First-principles data

| formula | space group | case | functional | remark | result | experimental value |
|---|---|---|---|---|---|---|
| NiPtSb2 | P-3m1 | - | GGA-PBEsol | - | density of states within about 0.4 eV of the Fermi level 0.527 states/eV per atom | - |
| Mo$_3$Sn | P4/mmm | - | AM05 | - | density of states within about 0.2 eV of the Fermi level 1.075 states/eV per atom; mean Fermi velocity 3.745 10⁵ m/s | - |
| H$_5$NI$_2$ | Imm2 | - | HSE06+D3 | - | density 2.850 g/cm³; mean distance to the nearest neighbour 1.360 Å; lattice constant a 6.374 Å; lattice constant b 6.347 Å; lattice constant c 7.858 Å; mean distance from the I site to its first shell of neighbours 2.028 Å | - |
| AlSb | F-43m | -1.2% biaxial strain in the (001) plane | HSE | - | calculated smallest direct gap 2.334 eV; energy relative to the unstrained cell 2.490 meV/atom; mean in-plane stress, positive in tension -1.125 GPa | unstrained AlSb (F-43m): smallest direct gap 2.2 eV |
| titanium dioxide-II | Pbcn | shear strain of +3.6% between the [001] and [100] directions | CHGNet 0.3.0 (machine-learned potential) | - | energy relative to the unstrained cell 3.861 meV/atom; shear stress 3.199 GPa | - |
| FeCo$_4$ | I4/m | - | HISS | doubtful: it relaxed to a cell whose proportions differ from the given one's by over 8% | density of states within about 0.2 eV of the Fermi level 0.224 states/eV per atom; spin polarisation near the Fermi level -6.93 %; largest spin moment on one atom 3.293 μB | - |
| Zn$_2$SnTe$_3$Se | Cm | - | PET-MAD-S 1.6 (machine-learned potential) | - | formation energy -0.46 eV per atom | - |
| PdAg | Fd-3m | - | PET-OMAD-S (machine-learned potential) | - | formation energy -0.04 eV per atom | - |
| RbLiTeF$_6$ | P312 | - | PBEsol+D3 | - | formation energy -2.56 eV per atom | - |
| Ba$_2$Rh$_2$Si | R-3m | - | r²SCAN | - | volume 30.3 Å³ per atom | - |
| NaIrSe$_2$ | R-3m | - | r²SCAN | - | formation energy -0.73 eV per atom | - |
| tungsten diboride | Pmmn | - | PET-OMAD-S (machine-learned potential) | - | formation energy -0.37 eV per atom | - |
| ZrMoSn$_2$S$_8$ | C2/m | - | HSE | - | calculated band gap 0.00 eV | - |
| CuRh$_4$Ti$_5$ | P4/mmm | - | GGA-PBEsol | without LO-TO splitting | highest zone-center phonon frequency 269 cm⁻¹ | - |
| Sn$_3$SeS$_5$ | R3 | uniaxially strained by -2.25% along [11-20], zero transverse strain | r2SCAN+D3(BJ) | - | energy relative to the unstrained cell 5.076 meV/atom; uniaxial stress, positive in tension -3.133 GPa | - |
| MgYLu$_2$O | P4/mmm | - | MS-PBEl | - | density of states within about 0.2 eV of the Fermi level 0.544 states/eV per atom | - |
| ordered Cs$_{0.5}$Rb$_{0.5}$SnBr$_3$ | R32 | - | HSE | - | calculated band gap 1.39 eV | - |
| Ca5Se4Te | I4/m | -3% biaxial strain in the (001) plane | PET-OMAD-S+D3(BJ) (machine-learned potential) | - | volume 23.9 Å³ per atom | - |
| ordered LaNi$_4$Si$_{0.5}$Ge$_{0.5}$ | Immm | - | PET-OMat-S (machine-learned potential) | - | formation energy -0.50 eV per atom | - |
| LaYV2O8 | I-4 | - | GGA-PBEsol | - | bulk modulus 144 GPa | - |
| ordered Hf$_{0.5}$Ti$_{0.5}$SeTe | P3m1 | biaxially strained by -1% in the (0001) plane | DFT-LDA | - | density of states within about 0.2 eV of the Fermi level 0.376 states/eV per atom; energy relative to the unstrained cell 1.784 meV/atom; mean in-plane stress, positive in tension -1.107 GPa | - |
| ε-molybdenum trioxide | - | +0.75% uniaxial deformation along [001] | rVV10 | without LO-TO splitting | highest zone-center phonon frequency 995 cm⁻¹ | unstrained MoO3 (orthorhombic alpha, Pnma): highest zone-centre phonon 994 cm⁻¹ (powder, micro-Raman) |
| Al2BiSbTe4 | P2/m | at 3 GPa | GGA-PBEsol | - | lowest optical phonon at the zone centre (negative if imaginary) -39.17 cm⁻¹ | - |
| CdCuSi | F-43m | - | SevenNet-l3i5 (machine-learned potential) | - | formation energy 0.27 eV per atom | - |